{"compound": "tetragonal Ba2ScBiN6", "space_group": "P4/mmm, #123", "system": "+2.4% uniaxial strain along [110]", "method": "DFT (PBEsol)", "electronic density of states near the Fermi level (within about 0.2 eV) [states/eV per atom]": 1.044, "E_strain [meV/atom]": 1.528, "uniaxial stress (+ tensile, − compressive) [GPa]": 1.432}
{"compound": "trigonal In4NP2Sb", "space_group": "P3m1, #156", "method": "mBEEF", "electronic density of states near the Fermi level (within about 0.2 eV) [states/eV per atom]": 0.108}
{"compound": "WTi2Mo2C5", "space_group": "R3m", "method": "r2SCAN meta-GGA", "electronic density of states near the Fermi level (within about 0.2 eV) [states/eV per atom]": 0.464}
{"compound": "VCr7", "space_group": "I4/mmm", "system": "at 6 GPa", "method": "optB88-vdW", "electronic density of states near the Fermi level (within about 0.2 eV) [states/eV per atom]": 0.625}
{"compound": "Sn3S2Te4", "space_group": "P3m1", "method": "rev-vdW-DF2", "electronic density of states near the Fermi level (within about 0.2 eV) [states/eV per atom]": 0.427}
{"compound": "tetragonal Ag3GaTe4", "space_group": "I-42m, #121", "method": "DFT (PBEsol)", "electronic density of states near the Fermi level (within about 0.2 eV) [states/eV per atom]": 0.620, "Voigt–Reuss–Hill shear modulus [GPa]": 7.62, "aggregate Young's modulus Y (VRH) [GPa]": 21.77, "C11 [GPa]": 55.04, "C12 [GPa]": 48.86, "C13 [GPa]": 48.03}
{"compound": "hexagonal SnTe (stannous telluride)", "space_group": "P63/mmc, #194", "method": "rSCAN", "electronic density of states near the Fermi level (within about 0.2 eV) [states/eV per atom]": 0.150}
{"compound": "D023 MnPd3", "space_group": "I4/mmm", "system": "-4.5% biaxial strain in the (001) plane", "lab value": "unstrained MnPd3 (I4/mmm): ordered moment = 4 μB (powder, for Mn, neutron diffraction)", "method": "r2SCAN meta-GGA", "electronic density of states near the Fermi level (within about 0.2 eV) [states/eV per atom]": 0.600, "spin polarization near EF [%]": -21.65, "largest atomic spin magnetic moment [μB]": 4.160, "E_strain [meV/atom]": 34.90, "mean biaxial stress (tension positive) [GPa]": -9.990}
{"compound": "trigonal TiIrCuAl5", "space_group": "P3m1, #156", "method": "DFT (PBEsol)", "electronic density of states near the Fermi level (within about 0.2 eV) [states/eV per atom]": 0.447}
{"compound": "monoclinic NiCr2S4", "space_group": "C2/m, #12", "lab value": "ordered moment = 1.57 μB (for Cr, 1.8 K, powder neutron diffraction)", "method": "TASK", "electronic density of states near the Fermi level (within about 0.2 eV) [states/eV per atom]": 0.532, "spin polarization near EF [%]": -11.83, "largest atomic spin magnetic moment [μB]": 3.148}
{"compound": "tetragonal BaV2HfO6", "space_group": "P4/mmm, #123", "method": "r2SCAN meta-GGA", "electronic density of states near the Fermi level (within about 0.2 eV) [states/eV per atom]": 0.206, "spin polarization near EF [%]": 94.02, "largest atomic spin magnetic moment [μB]": 1.737}
{"compound": "1T-platinum(IV) selenide", "space_group": "P-3m1, #164", "system": "+0.75% biaxial strain in the (0001) plane", "method": "r2SCAN+D3(BJ)", "electronic density of states near the Fermi level (within about 0.2 eV) [states/eV per atom]": 0.194, "Fermi velocity averaged over the Fermi surface [10⁵ m/s]": 3.641, "E_strain [meV/atom]": 1.300, "mean biaxial stress (tension positive) [GPa]": 1.240}
{"compound": "trigonal CaMgPd2Si2", "space_group": "P-3m1, #164", "system": "+1% uniaxial strain along [11-20]", "method": "rSCAN", "electronic density of states near the Fermi level (within about 0.2 eV) [states/eV per atom]": 0.394}
{"compound": "cubic Cd3SbBr3", "space_group": "Pm-3m, #221", "system": "-3.6% biaxial strain in the (111) plane", "method": "HSE06 hybrid DFT", "electronic density of states near the Fermi level (within about 0.2 eV) [states/eV per atom]": 0.080}
{"compound": "rhombohedral Ge2MnTe4", "space_group": "R-3m, #166", "system": "+1% biaxial strain in the (0001) plane", "method": "r2SCAN+rVV10", "electronic density of states near the Fermi level (within about 0.2 eV) [states/eV per atom]": 0.417, "spin polarization near EF [%]": 58.47, "largest atomic spin magnetic moment [μB]": 3.913, "mean biaxial stress (tension positive) [GPa]": 0.917}
{"compound": "tetragonal HfTaW2Ge2", "space_group": "P4mm, #99", "system": "on the lattice of HfTaV2Ge2", "method": "DFT (PBEsol)", "electronic density of states near the Fermi level (within about 0.2 eV) [states/eV per atom]": 0.493, "C11 [GPa]": 320.7, "C12 [GPa]": 401.1, "C13 [GPa]": 152.8, "C33 [GPa]": 478.0, "C44 [GPa]": 88.03}
{"compound": "Sr3Ga", "space_group": "P4/mmm", "method": "TM", "electronic density of states near the Fermi level (within about 0.2 eV) [states/eV per atom]": 0.952}
{"compound": "rhombohedral Ta2Cr3Fe", "space_group": "R-3m, #166", "method": "DFT (PBEsol)", "electronic density of states near the Fermi level (within about 0.2 eV) [states/eV per atom]": 1.401, "spin polarization near EF [%]": 15.78, "largest atomic spin magnetic moment [μB]": 0.833}
{"compound": "Mg2Fe3Al", "space_group": "R-3m", "method": "DFT-LDA", "electronic density of states near the Fermi level (within about 0.2 eV) [states/eV per atom]": 1.066, "spin polarization near EF [%]": -27.94, "Voigt–Reuss–Hill shear modulus [GPa]": 64.12, "aggregate Young's modulus Y (VRH) [GPa]": 161.6, "C11 [GPa]": 188.9, "C12 [GPa]": 78.87}
{"compound": "orthorhombic AgTeS2", "space_group": "Pmn21, #31", "system": "at 3 GPa", "method": "TASK", "electronic density of states near the Fermi level (within about 0.2 eV) [states/eV per atom]": 0.189}
{"compound": "monoclinic ScTaFeGe2", "space_group": "C2/m, #12", "method": "r2SCAN+rVV10", "electronic density of states near the Fermi level (within about 0.2 eV) [states/eV per atom]": 0.358}
{"compound": "tetragonal HfPdAg", "space_group": "I4mm, #107", "system": "-1% uniaxial strain along [110]", "method": "HSE06 hybrid DFT", "electronic density of states near the Fermi level (within about 0.2 eV) [states/eV per atom]": 0.257, "Fermi velocity averaged over the Fermi surface [10⁵ m/s]": 7.261}
{"compound": "cubic Cs2IrF6 (caesium hexafluoroiridate(IV))", "space_group": "Fm-3m, #225", "system": "+3% biaxial strain in the (111) plane, other dimensions held", "method": "r2SCAN meta-GGA", "remark": "doubtful", "electronic density of states near the Fermi level (within about 0.2 eV) [states/eV per atom]": 0.917}
{"compound": "tetragonal La2ZrScGa4", "space_group": "P4/mmm, #123", "method": "DFT-LDA", "electronic density of states near the Fermi level (within about 0.2 eV) [states/eV per atom]": 0.735}
{"compound": "L12 AgCu3", "space_group": "Pm-3m", "method": "optB86b-vdW", "remark": "doubtful: the k-mesh, or the interpolation on it, may be too coarse", "electronic density of states near the Fermi level (within about 0.2 eV) [states/eV per atom]": 0.339, "Fermi velocity averaged over the Fermi surface [10⁵ m/s]": 8.943}
{"compound": "tetragonal Y2Pd3ZnSi4", "space_group": "P-4m2, #115", "method": "PBEsol+SOC", "electronic density of states near the Fermi level (within about 0.2 eV) [states/eV per atom]": 0.309}
{"compound": "HfCoC2", "space_group": "P4/nmm", "method": "HSE06 hybrid DFT", "electronic density of states near the Fermi level (within about 0.2 eV) [states/eV per atom]": 0.292}
{"compound": "Cu3In2", "space_group": "Cmce", "method": "r2SCAN meta-GGA", "electronic density of states near the Fermi level (within about 0.2 eV) [states/eV per atom]": 0.302, "total energy with respect to the P-3m1 structure [meV/atom]": 24.15}
{"compound": "orthorhombic TaNbPt", "space_group": "Fmmm, #69", "system": "on the lattice of TaNbNi", "method": "HSE06 hybrid DFT", "electronic density of states near the Fermi level (within about 0.2 eV) [states/eV per atom]": 0.595}
{"compound": "Ta2GaC MAX phase", "space_group": "P63/mmc, #194", "system": "+0.75% uniaxial strain along [1-100]", "method": "DFT (PBEsol)", "electronic density of states near the Fermi level (within about 0.2 eV) [states/eV per atom]": 0.381, "E_strain [meV/atom]": 0.629, "uniaxial stress (+ tensile, − compressive) [GPa]": 1.962}
{"compound": "trigonal Ge4SiC", "space_group": "P3m1, #156", "system": "-1% biaxial strain in the (0001) plane", "method": "GFN1-xTB (tight binding)", "electronic density of states near the Fermi level (within about 0.2 eV) [states/eV per atom]": 0.134, "E_strain [meV/atom]": 1.733, "mean biaxial stress (tension positive) [GPa]": -1.383}
{"compound": "orthorhombic Pt3Cu3Ga2", "space_group": "Pmmm, #47", "method": "r2SCAN meta-GGA", "electronic density of states near the Fermi level (within about 0.2 eV) [states/eV per atom]": 0.240, "Voigt–Reuss–Hill shear modulus [GPa]": 69.47, "aggregate Young's modulus Y (VRH) [GPa]": 186.2, "Voigt-Reuss-Hill Poisson ratio ν_VRH": 0.340, "speed of sound (longitudinal, polycrystalline) [km s⁻¹]": 4.531, "transverse elastic wave velocity in the polycrystal [km s⁻¹]": 2.230}